DFT results

* trigonal germanium nitride (Ge<sub>3</sub>N<sub>4</sub>) (P31c), +1% (0001) biaxial strain: HSE06@PBE theoretical smallest direct gap 3.779 eV
* tetragonal Hg<sub>6</sub>S<sub>5</sub>Se (P-4m2), lattice fixed to that of Cd<sub>6</sub>S<sub>5</sub>Se: HSE06+D3(BJ) theoretical smallest direct gap 0.341 eV
* rhombohedral AuBiSbCl (R3m), at a pressure of 1 GPa: SCAN theoretical smallest direct gap 0.891 eV
* ordered ZrS<sub>1.5</sub>Se<sub>0.5</sub>, nanosheet, lattice fixed to that of Sn<sub>2</sub>S<sub>3</sub>Se: PBEsol theoretical smallest direct gap 0.823 eV
* tetragonal YSc<sub>2</sub>InN<sub>4</sub> (P4mm), -1.5% (001) biaxial strain: PBEsol theoretical smallest direct gap 0.316 eV
* monoclinic ordered In<sub>0.75</sub>Al<sub>0.25</sub>N (C2/m), uniaxial strain ∥ [010]: +2%, transverse dimensions constant: HSE06@PBE theoretical smallest direct gap 1.432 eV
* CsI (Pm-3m), on the lattice of TlI: HSE06@PBE theoretical smallest direct gap 4.701 eV [experimental value: unstrained CsI (B2 (CsCl-type), Pm-3m): band gap = 6.3 eV]
* wurtzite CdS (P63mc): HSE06+D3(BJ) theoretical smallest direct gap 2.278 eV [experimental value: band gap = 2.53 eV (298 K)]
* ScN (P63/mmc), +1.5% biaxial strain in the (0001) plane: LDA theoretical smallest direct gap 1.033 eV [experimental value: unstrained ScN (rock-salt, Fm-3m): smallest direct gap = 2.1 eV]
* tetragonal ScBiO<sub>2</sub>Te (I4mm), -1% (110) biaxial strain: r2SCAN0 theoretical smallest direct gap 3.417 eV
* rhombohedral ordered Sc<sub>0.625</sub>Al<sub>0.375</sub>N (R-3m), at a pressure of 12 GPa: PBE0 theoretical smallest direct gap 3.360 eV
* trigonal ordered CuGa<sub>0.5</sub>Al<sub>0.5</sub>O<sub>2</sub> (P-3m1): PBEsol theoretical smallest direct gap 1.914 eV
* ZnGa6SiN8 (P-42m), +3.6% shear strain between [110] and [001]: GLLB-SC theoretical smallest direct gap 2.911 eV
* Mg3S2Se (I4/mmm): PBEsol theoretical smallest direct gap 2.755 eV
* monoclinic ordered In<sub>0.5</sub>Ga<sub>0.375</sub>Al<sub>0.125</sub>N (Pm), under +3% shear between [001] and [010]: r2SCAN+D3(BJ) theoretical smallest direct gap 0.725 eV
* orthorhombic barium metaplumbate, uniaxial strain ∥ [100]: -1.5%, transverse dimensions constant: PBE theoretical smallest direct gap 0.220 eV
* Zn2SeTe (P3m1): HSE06@PBE theoretical smallest direct gap 1.224 eV [experimental value: ZnSe0.5Te0.5 (alloy, F-43m): band gap = 2.3 eV]
* ZrCl4 (P2/c), -4.5% uniaxial strain along [010]: r2SCAN theoretical smallest direct gap 3.908 eV
* Cd2BeS2Se (P3m1): GW (G0W0 from PBE) theoretical smallest direct gap 1.647 eV
* monoclinic Al<sub>3</sub>As<sub>2</sub>Sb (Cm): PBE theoretical smallest direct gap 0.630 eV
* monoclinic KCuH<sub>2</sub>O<sub>2</sub> (C2), at a pressure of 2.5 GPa: HSE06 theoretical smallest direct gap 4.692 eV
* tetragonal ordered Zr<sub>0.5</sub>Ti<sub>0.5</sub>O<sub>2</sub> (P-4m2), at a pressure of 3 GPa: HSE06 theoretical smallest direct gap 3.964 eV [experimental value: Zr0.5Ti0.5O2 (alloy, Pbcn) at ambient pressure: band gap = 3.65 eV (diffuse reflectance at room temperature)]
* tetragonal ordered Cd<sub>0.2</sub>Mg<sub>0.8</sub>O (I-4m2), -2.4% (001) biaxial strain: B3LYP theoretical smallest direct gap 3.736 eV
* tetragonal PbSnTe<sub>2</sub> (P4/mmm), uniaxial strain ∥ [100]: +1.5%, transverse dimensions constant: vdW-DF theoretical smallest direct gap 0.483 eV
* trigonal MgZn<sub>2</sub>Se<sub>3</sub> (P3m1), lattice fixed to that of MgZn<sub>2</sub>S<sub>3</sub>: HSE06@PBE theoretical smallest direct gap 3.263 eV
* tetragonal zinc fluoride: GW (G0W0 from PBE) theoretical smallest direct gap 6.871 eV [experimental value: band gap = 7.0 eV]
* rock-salt NaF (Fm-3m): HSE06 theoretical smallest direct gap 8.204 eV [experimental value: band gap = 11.5 eV (approximate value)]
* cubic KTO, +1.6% (111) biaxial strain: PBE theoretical smallest direct gap 2.732 eV [experimental value: unstrained KTaO3 (Pm-3m): smallest direct gap = 4.15 eV (295 K, spectroscopic ellipsometry)]
* trigonal ordered AlTe<sub>0.25</sub>Se<sub>0.5</sub>S<sub>0.25</sub> (P3): PBE+D3(BJ) theoretical smallest direct gap 1.196 eV
* cubic silver(I) oxide: r2SCAN theoretical smallest direct gap 0.240 eV [experimental value: band gap = 1.2 eV]
* ferroelectric lithium niobate, biaxially strained by +3% in the (0001) plane, cell otherwise fixed: PBE theoretical smallest direct gap 3.431 eV [experimental value: unstrained LiNbO3 (R3c): smallest direct gap = 4.12 eV (optical absorption)]
* monoclinic ordered Ge<sub>0.5</sub>Si<sub>2.5</sub>N<sub>4</sub> (Pm), +0.75% (001) biaxial strain: GFN1-xTB (tight binding) theoretical smallest direct gap 4.054 eV